Computed values

| Compound | Symmetry | System | lab value | Functional | Remark | Result |
|---|---|---|---|---|---|---|
| W2Mo2S7Se | P3m1, #156 | - | - | PBE+D3(BJ) | - | formation enthalpy -0.93 eV atom⁻¹ |
| SnZnO2 | Pm | - | - | PBE+D3(BJ) | - | V/N 14.9 A^3/atom |
| γ-CuTi-type TiAg | - | at 1.5 GPa | - | DFT (PBEsol) | doubtful | N(E) within ~0.2 eV of EF 0.495 states/eV per atom; mean carrier speed at the Fermi energy 3.599 10⁵ m/s |
| gupeiite (Fe3Si) | - | - | saturation moment per atom = 1.2 μB (DO3, extrapolated to 0 K) | r2SCAN meta-GGA | - | net magnetization 1.52 μ_B/atom |
| rock salt LaN | - | +2.4% uniaxial strain along [001] | - | DFT-LDA | - | energy difference ΔE with respect to the unstrained lattice 5.507 meV atom⁻¹; longitudinal stress in uniaxial tension (+) or compression (−) 4.265 GPa |
| Ga2PAs | Cm, #8 | +1.6% uniaxial strain along [001] | - | DFT (PBEsol) | - | V/N 21.5 A^3/atom |
| GeI2 | P42/mnm, #136 | on the lattice of SnI2 | - | DFT (PBE) | - | Voigt–Reuss–Hill shear modulus 6.67 GPa; Young's modulus E in the Hill approximation 14.45 GPa; elastic stiffness c11 9.22 GPa; elastic stiffness c12 -0.29 GPa; elastic stiffness c13 5.84 GPa |
| TiCr3O6 | R3, #146 | +3% shear strain between [1-100] and [0001] | - | DFT (PBE) | - | average nearest-neighbor distance 1.968 Å; shortest O–neighbor distance in the first coordination shell 1.955 Å; maximum first-shell O–neighbour separation r_max 2.114 Å |
| MnO2 | P42nm | +1.5% biaxial strain in the (001) plane | unstrained MnO2 (rutile, P42/mnm): ordered moment = 2.34 μB (for Mn, neutron scattering) | r2SCAN meta-GGA | - | largest atomic spin magnetic moment 2.705 μ_B; energy difference ΔE with respect to the unstrained lattice 5.072 meV atom⁻¹; ⟨σ∥⟩ (tension positive) 6.195 GPa |
| Li2TaNbO6 | R-3 | +2.4% uniaxial strain along [0001] | - | MACE-MPA-0 (machine-learned potential) | - | V/N 11.1 A^3/atom |
| HfZr2TiN4 | C2/m, #12 | - | - | r2SCAN meta-GGA | - | V/N 11.3 A^3/atom |
| BaSnP2O8 | C2/m | -4.5% uniaxial strain along [010] | - | DFT (PBE) | - | electron effective mass m* 0.69 m₀ |
| Sr2FeO3Cl | P4/nmm | +1.5% uniaxial strain along [110] | - | PET-OMat-S (machine-learned potential) | - | energy difference ΔE with respect to the unstrained lattice 1.724 meV atom⁻¹; longitudinal stress in uniaxial tension (+) or compression (−) 2.221 GPa |
| Ca2HfTeO6 | C2/m, #12 | - | - | DFT (PBEsol) | - | calculated minimum direct energy gap 2.370 eV |
| LaFe9Ga4C | I4/mcm, #140 | - | - | DFT (PBE) | - | formation enthalpy -0.23 eV atom⁻¹ |
| Mn3Co3GaGe | P4mm, #99 | -2% uniaxial strain along [001] | - | DFT (PBEsol) | - | V/N 11.4 A^3/atom |